Task: estimate the HSE06+D3(BJ) result for a two-dimensional (2D) nanosheet of rhombohedral P1 Sc2 Te2 (space group R-3m) (3-layer).
Answer: calculated band-gap energy 0.00 eV

Task: estimate the DFT (LDA) result for a (0001) thin film of Au2 Pt3 (thickness ≈ 12 Å, indexed as {111} in the underlying cubic cell, Pd substituted for the outermost Pt).
Answer: calculated band-gap energy 0.00 eV

Q: What does DFT-HSE06 give for the (110) surface of RuIr3 (space group P4/mmm) (5.7 Å film)?
A: The calculated band-gap energy is 0.00 eV.

Q: What does EV93 give for tetragonal ZrTiO4 (zirconium titanate) (space group P-421m)?
A: The calculated band-gap energy is 2.51 eV.
In the lab, ZrTiO4 (alloy, Pbcn) shows a band gap of 3.65 eV (diffuse reflectance at room temperature).

Task: estimate the DFT-PBEsol result for monoclinic C2 Cu2 N2 S1 Te1 (space group Pm).
Answer: calculated band-gap energy 1.52 eV

Q: What does DFT-r2SCAN give for a (010)-oriented orthorhombic Ca1 Te3 Y2 surface (space group Immm) (film thickness 9.2 Å)?
A: The calculated band-gap energy is 0.00 eV.

Task: estimate the HSE12 result for tetragonal Ba2 Ca1 O4 Sr1 (space group P4/mmm).
Answer: calculated band-gap energy 3.98 eV

Task: estimate the SG4 result for monoclinic AgGaSe2 (silver gallium selenide) (space group C2/m).
Answer: calculated band-gap energy 0.00 eV
Measurements on AgGaSe2 (chalcopyrite, I-42d) find a band gap of 1.8 eV (298 K, direct).